GePd4Si3 [Pm], (010) plane strained biaxially by -2% by LAK -> calculated band gap 0.0 eV
ZrHfGe2S8 [Immm], on the lattice of ZrTiGe2S8 by GGA-PBE -> calculated band gap 0.0 eV
Ge2NaO6Y [P4/mmm], P = 16 GPa by GW (G₀W₀@PBE) -> calculated band gap 4.1 eV
AlInN2 [P4/mmm] by GW (G₀W₀@PBE) -> calculated band gap 2.3 eV [experimental value: Al0.5In0.5N (alloy, wurtzite, P63mc): optical gap = 2.56 eV (film, sputtered on sapphire, degenerate n-type 10^20-10^21 cm-3, Burstein-Moss shifted)]
HfO7SnSr3 [I4mm] by GGA-PBEsol -> calculated band gap 3.0 eV
sillimanite (Al2SiO5) [Pnma], +0.8% biaxial strain in the (100) plane by HSE06@PBE -> calculated band gap 7.0 eV [experimental value: unstrained Al2SiO5 (Pnma): band gap = 9.1 eV (single crystal, XPS valence edge plus core-level electron energy loss onset)]
InCuAl2O4 [P-6m2] by DFT-LDA (remark: doubtful: so small a gap may close between the k-points) -> calculated band gap 0.1 eV
MgCdSe2 [P3m1], on the lattice of MgZnSe2 by PBEsol0 -> calculated band gap 3.1 eV
zincblende tungsten mononitride by PBEsol+SOC -> calculated band gap 0.0 eV
Bi4S3Te3 [Cm], +2.4% biaxial strain in the (100) plane, other dimensions held by PBE+D3(BJ) -> calculated band gap 0.5 eV [experimental value: unstrained Bi2Te1.5S1.5 (alloy, R-3m): band gap = 0.2 eV (ARPES at 10-80 K)]
β-silicon nitride by WC -> calculated band gap 4.2 eV [experimental value: Si3N4 (amorphous): band gap = 5.0 eV (approximate value)]
3R β-CuCNS [R3m] by GW (G₀W₀@PBE) -> calculated band gap 3.2 eV [experimental value: band gap = 3.6 eV (beta, hexagonal (rhombohedral), powder, UV-visible absorption)]
BSb (boron antimonide) [P6_3/mmc] by HSEsol -> calculated band gap 0.0 eV
MgZnHgTe3 [Imm2] by GGA-PBEsol -> calculated band gap 0.7 eV
La3Co2 [R-3] by LAK -> calculated band gap 0.0 eV
CuH12N2O6Sn [P-1], (100) plane strained biaxially by +1.5% by rev-vdW-DF2 -> calculated band gap 0.7 eV
Ge2O8SiZr [C2], (001) plane strained biaxially by +1.5% by HSE06@PBE -> calculated band gap 6.3 eV
rutile-type tellurium dioxide by WC -> calculated band gap 0.0 eV [experimental value: TeO2 (amorphous): optical gap = 3.37 eV]
BaO9Sr2Ti3 [P-3m1], (11-20) plane strained biaxially by +1% by HSE -> calculated band gap 3.2 eV
O4TiZr [Cmmm], fixed TiGeO4 cell by HSE -> calculated band gap 4.0 eV [experimental value: unstrained O4TiZr (alloy, Pbcn): band gap = 3.65 eV (diffuse reflectance at room temperature)]
GaAl2BN4 [P3m1] by PBE0@PBE -> calculated band gap 5.3 eV
Ag2Au2In [P3m1] by GGA-PBEsol -> calculated band gap 0.0 eV
rocksalt sodium bromide, (111) plane strained biaxially by +0.75% by GW (G₀W₀@PBE) -> calculated band gap 6.4 eV [experimental value: unstrained NaBr (Fm-3m): band gap = 7.1 eV]
MgSiO3 [R32] by GW (G₀W₀@PBE) -> calculated band gap 7.9 eV [experimental value: MgSiO3 (enstatite, Pbca): band gap = 8.8 eV (300 K, normal-incidence specular reflectance)]